Experimentally, AgGaS2 (I-42d) has a volume of 21.30 Å³/atom (diffraction). With GGA-PBEsol, we obtain for AgGaS2 (R-3m) a volume per atom of 20.0 Å3/atom.

With optB86b-vdW, we obtain for tetragonal Ta₂W₂Cu (I4/mmm, tetragonal) a volume per atom of 15.9 Å3/atom.

With SCAN, we obtain for tetragonal MgSc₂Zr (P4/mmm, tetragonal) a volume per atom of 23.6 Å3/atom.

Calculations on trigonal Ga₃Al₃Sb₄As₂ (P3m1, trigonal) with WC yield a volume per atom of 26.7 Å3/atom.

Calculations on monoclinic ordered Sc₀.₅In₀.₂₅Ga₀.₂₅N (C2/m, monoclinic) with r²SCAN yield a volume per atom of 11.2 Å3/atom.

With GGA-PBEsol, we obtain for tetragonal ZnTiPt₆ (P4/mmm, tetragonal) a volume per atom of 14.6 Å3/atom.

With PET-MAD-S 1.6 (machine-learned potential), we obtain for cubic Rb₂PbZnF₆ (Fm3̄m, cubic) a volume per atom of 17.4 Å3/atom.

Calculations on tetragonal ordered In₀.₅Al₀.₅Sn (P4/mmm, tetragonal) with PET-MAD-S 1.6 (machine-learned potential) yield a volume per atom of 24.2 Å3/atom.